First-principles data

cubic Ti6RhPd (space group Pm-3, No. 200), using the V6RhPd cell parameters
functional: r²SCAN
mean distance to the nearest neighbour: 2.451 Å
mean distance from the Ti site to its 14 nearest neighbours: 2.767 Å

tetragonal Cd5OTe4 (space group I-4m2, No. 119)
functional: HSE
theoretical band gap: 1.19 eV

orthorhombic W4Ta3ReSn4 (space group Amm2, No. 38), using the W4ReMo3Sn4 cell parameters
functional: HSE
density of states within about 0.4 eV of the Fermi level: 0.421 states/eV per atom

Ca2CdSeO6 (space group Fm-3m)
functional: GGA-PBEsol
remark: doubtful
hole mass (harmonic mean over directions): 1.164 m_e

CrC2 (space group P6/mmm), on the lattice of CrB2
functional: GGA-PBEsol
orbital moment of the most magnetic element: -0.026 μB

Y2W (space group I4/mmm)
functional: r²SCAN
volume: 26.5 Å³/atom

C4S6 (space group P21/c)
functional: rVV10
hole mass (harmonic mean over directions): 1.812 m_e

L12 CrPt3 (space group Pm-3m, No. 221), (110) plane strained biaxially by -3%
functional: BEEF-vdW
net magnetic moment: 0.68 μB/atom
expt.: unstrained CrPt3 (Cu3Au type, Pm-3m): saturation moment per atom 0.545 μB (0 K, ordered state)

Ta2O5 (space group C2/m), -2.25% biaxial strain in the (010) plane, other dimensions held
functional: r²SCAN
remark: doubtful: it relaxed to a cell whose proportions differ from the given one's by over 8%
mean electron effective mass: 0.72 m_e

monoclinic C5H11NO5 (space group Cc, No. 9)
functional: HSE06+D3
volume: 8.1 Å³/atom
expt.: volume 8.36 Å³/atom (122 K, diffraction)

Ge2H6O2S (space group Cmcm), -0.75% uniaxial strain along [010]
functional: r2SCAN+D3(BJ)
mean electron effective mass: 0.78 m_e

Y3TaSe7 (space group Cmcm)
functional: HSE
theoretical band gap: 1.10 eV

orthorhombic IF5 (space group Cmc21, No. 36), pressure: 1 GPa
functional: GW (G0W0@r2SCAN)
theoretical smallest direct gap: 8.706 eV

TaCrPt6 (space group P-6m2)
functional: GGA-PBEsol
spin polarisation near the Fermi level: 49.55 %
shear modulus (Hill average): 96.61 GPa
Young's modulus (Hill average): 259.4 GPa
elastic constant C11: 428.8 GPa
elastic constant C12: 196.7 GPa
elastic constant C13: 198.0 GPa

K3TaSe4 (space group I-42m)
functional: GGA-PBEsol
bulk modulus: 16 GPa

orthorhombic Ru2Cu7 (space group Immm, No. 71)
functional: MACE-MPA-0 (machine-learned potential)
remark: without LO-TO splitting
highest zone-center phonon frequency: 215 cm-1

beta-acetonitrile (C2H3N) (space group Cmc21)
functional: evGW0@PBEsol
theoretical smallest direct gap: 11.20 eV

cubic RhFe7 (space group Fm-3m, No. 225)
functional: r²SCAN
volume: 12.5 Å³/atom

rhombohedral CaGa2 (space group R-3m, No. 166)
functional: r²SCAN
density: 4.048 g/cm³
mean distance to the nearest neighbour: 2.794 Å
lattice constant a: 3.813 Å
lattice constant c: 17.55 Å
mean distance from the Ga site to its 7 nearest neighbours: 2.984 Å

orthorhombic RuIrCo (space group Pmm2, No. 25)
functional: PET-OMat-S (machine-learned potential)
shear modulus (Hill average): 161.2 GPa
Young's modulus (Hill average): 394.8 GPa
Poisson's ratio (Hill average): 0.225
longitudinal speed of sound in a polycrystal: 5.515 km/s
transverse speed of sound in a polycrystal: 3.286 km/s
elastic Debye temperature: 459.8 K

monoclinic Sn3GeTe4 (space group P2/c, No. 13)
functional: GGA-PBEsol
volume: 29.5 Å³/atom

rhombohedral SnCd4Te5 (space group R3m, No. 160)
functional: GW (G0W0@PBEsol)
theoretical band gap: 1.19 eV

cubic CSe2 (space group Pa-3, No. 205), pressure: 3 GPa
functional: LDA
hole mass (harmonic mean over directions): 0.785 m_e

monoclinic Fe7Si2O12 (space group C2/c, No. 15)
functional: MACE-MPA-0 (machine-learned potential)
remark: doubtful
volume: 10.8 Å³/atom

monoclinic NiAu2 (space group C2/m, No. 12), pressure: 8 GPa
functional: EAM (force field)
volume: 14.4 Å³/atom

C15 PuNi2 (space group Fd-3m)
functional: optB86b-vdW+SOC
largest spin moment on one atom: 4.341 μB
largest orbital moment on one atom, in size: 2.287 μB

cubic AgBC4N4 (space group P-43m, No. 215), pressure: 1.5 GPa
functional: B1WC
theoretical smallest direct gap: 5.868 eV

hexagonal CaAuBi (space group P63mc, No. 186), (0001) plane strained biaxially by +3%
functional: optB86b-vdW
volume: 27.0 Å³/atom
expt.: unstrained CaAuBi (F-43m): volume 26.80 Å³/atom (diffraction)

rhombohedral In3Al2P3As2 (space group R3m, No. 160)
functional: r²SCAN
mean electron effective mass: 0.10 m_e

Au4Li4Ge (space group I4/mmm)
functional: r²SCAN
volume: 16.3 Å³/atom

tetragonal CsRb2MnO4 (space group I-42m, No. 121)
functional: rMS-RPBEl
largest spin moment on one atom: 1.638 μB

tetragonal K3Au2Br5 (space group I4/mmm, No. 139)
functional: r²SCAN
density: 5.002 g/cm³
mean distance to the nearest neighbour: 2.915 Å
lattice constant a: 4.481 Å
lattice constant c: 30.11 Å
mean distance from the Au site to its 6 nearest neighbours: 3.058 Å